First-principles data

With rev-vdW-DF2, we obtain for tetragonal Na3SbS4 a lattice parameter along the a axis of 7.119 Å and a lattice parameter c of 7.274 Å. Experimentally, Na3SbS4 (P-421c) has a = 7.165, c = 7.29 Å (diffraction).
With optB86b-vdW, we obtain for L12 FeNi3 a cell volume per atom of 10.8 Å³/atom. As measured, it has a volume of 11.14 Å³/atom (diffraction).
Calculations on Cd2SnO4 [Pbam] (on the r2SCAN structure) with evGW0 yield a theoretical minimum direct energy gap of 2.35 eV.
Calculations on tetragonal LaOCl [No. 129] with vdW-DF-cx yield a lattice parameter along the a axis of 4.078 Å and a lattice parameter c of 6.867 Å. Experiment gives it a = 4.109, c = 6.865 Å (PbFCl type).
With DFT (r2SCAN), we obtain for 6H-perovskite Ba3MgSb2O9 a static dielectric constant ε0 of 17.1. In experiments on it, the static permittivity is 21.5 (ceramic, at 5.1 GHz).
Calculations on CuB2O4 [I-42d] with RPBE yield a spin magnetic moment μS on the copper atom of 0.64 μ_B.
With PBE0, we obtain for Ca2Mg5Si8O22(OH)2 [No. 12] a static dielectric constant ε0 of 6.6. In experiments on Ca2Mg5Si8O22(OH)2 (C2/m), the static permittivity is 8 (tremolite, 298 K).
Calculations on Ga4SnS7 [Pc] (on the r2SCAN structure) with QSGW with the vertex yield a theoretical minimum direct energy gap of 4.18 eV. Experiment gives it a band gap of 3.1 eV (monoclinic).
With HSEsol, we obtain for NaV2O4 [C2/c] a theoretical minimum direct energy gap of 1.46 eV.
With HSE06, corrected for spin-orbit coupling, we obtain for the calcium iridium oxide CaIrO3 [No. 63] a formation enthalpy of -1.75 eV per atom.
Calculations on OsAl2 [I4/mmm] with optB88-vdW yield a formation enthalpy of -0.57 eV per atom.
With DFT (r2SCAN), we obtain for the zinc scandium sulfide ZnSc2S4 [No. 227] an atomisation energy per atom of 4.90 eV per atom.
With revTPSS, we obtain for B2 HfRu [Pm-3m] a net spin moment of 0.00 μ_B/atom.
With DFT (PBE), we obtain for monoclinic CuF2 [No. 14] a spin magnetic moment μS on the copper atom of 0.62 μ_B. Experimentally, it has an ordered moment of 0.75 μB (monoclinic distorted rutile, for Cu, neutron powder diffraction).
Calculations on the europium zinc phosphide EuZn2P2 [No. 164] with HSEsol yield a theoretical band gap of 0.49 eV.
Calculations on zinc-blende ZnSe [F-43m] with rev-vdW-DF2 yield a cell volume per atom of 23.1 Å³/atom. When ZnSe (F-43m) is measured, the volume is 22.76 Å³/atom (diffraction).
Calculations on tetragonal TiRh with rVV10 yield a lattice parameter along the a axis of 2.986 Å and a lattice parameter c of 3.420 Å. Experimentally, it has a = 4.173 Å (CuAu type).
With HSEsol, we obtain for the zirconium sulfide ZrS3 [No. 11] a theoretical band gap of 1.84 eV. In the lab, it shows an optical gap of 2.2 eV (ZrSe3 type, optical absorption).
With optB86b-vdW, we obtain for the titanium germanide Ti5Ge3 [No. 193] a cell volume per atom of 15.9 Å³/atom. As measured, it has a volume of 16.06 Å³/atom (diffraction).
With PET-OMat, Reuss's bound at 300 K, on a structure that the potential relaxed and DFT didn't, we obtain for rock-salt EuS [Fm-3m] a bulk modulus B of 48 GPa. Experimentally, EuS (Fm-3m) has a bulk modulus of 61.5 GPa (NaCl-type (B1), X-ray diffraction under pressure).
With rev-vdW-DF2, we obtain for bcc Cs a lattice parameter along the a axis of 5.976 Å. Experimentally, it has a = 6.08 Å (bcc).
Calculations on Cs2SO4 [No. 62] with DFT (r2SCAN) yield a cell volume per atom of 20.3 Å³/atom. Measurements on Cs2SO4 (Pnma) find a volume of 20.00 Å³/atom (diffraction).
Calculations on Ba2B10O17 [No. 2] (at the r²SCAN equilibrium geometry) with r2SCANh yield a theoretical minimum direct energy gap of 7.45 eV.
Calculations on MnP-type CrAs with r2SCAN+rVV10 yield a bulk modulus B of 107 GPa.